DFT results

Co2Ru in Amm2, No. 38
functional: DFT (LDA)
remark: doubtful
net moment: 0.46 μB/atom

PtCo3Si4 in R3, No. 146, +2.4% shear deformation between [0001] and [1-100]
functional: GFN1-xTB (tight binding)
energy relative to the unstrained cell: 1.354 meV/atom
shear stress: 1.402 GPa

PbCs2O3 in Cmc21, No. 36, P = 1 GPa
functional: DFT-PBEsol
longest distance from Cs to its first shell of neighbours: 3.252 Å
change in volume: -2.270 %

Nb2AsP in Imm2, No. 44, ε_[100] = +0.5%, uniaxial
functional: MACE-MPA-0 (machine-learned potential)
lowest optical phonon at the zone centre (negative if imaginary): 123.7 cm⁻¹

CoFeSr3O6 in R-3c, No. 167
functional: PBE+U
net moment: 0.46 μB/atom

Fe3CoB2 in Fmm2, No. 42
functional: DFT-PBE
density: 7.709 g/cm³
mean distance to the nearest neighbour: 2.137 Å
lattice constant a: 4.213 Å
lattice constant b: 7.100 Å
lattice constant c: 7.146 Å
mean distance from the Fe site to its 15 nearest neighbours: 2.481 Å

Ga5PAs4 in I-4m2, No. 119
functional: DFT-PBE
lattice constant a: 4.033 Å
lattice constant c: 28.43 Å
density: 4.877 g/cm³
mean distance to the nearest neighbour: 2.461 Å

TiN (titanium nitride), ε_[111] = -2.4%, uniaxial
functional: DFT-PBE
theoretical band gap: 0.00 eV
experiment: unstrained TiN (rock-salt (B1), Fm-3m): band gap 0 eV (a metal, no gap)

Na3AsP2H18 in P-3m1, -1.5% biaxial strain in the (10-10) plane
functional: DFT-HSE06
theoretical band gap: 0.89 eV

SnAl2MgO6 in R32, No. 155
functional: DFT-PBEsol
volume: 9.6 Å³/atom

C2SiN4 in I-42d, No. 122
functional: DFT-PBEsol
density: 3.697 g/cm³
mean distance to the nearest neighbour: 1.524 Å
lattice constant a: 5.758 Å
lattice constant c: 5.860 Å
mean distance from the C site to its 4 nearest neighbours: 1.498 Å

kalininite (zinc thiochromite), ε_[001] = -1.5%, uniaxial
functional: PET-OMat-S (machine-learned potential)
volume: 18.0 Å³/atom
experiment: unstrained ZnCr2S4 (Fd-3m): volume 17.72 Å³/atom (diffraction)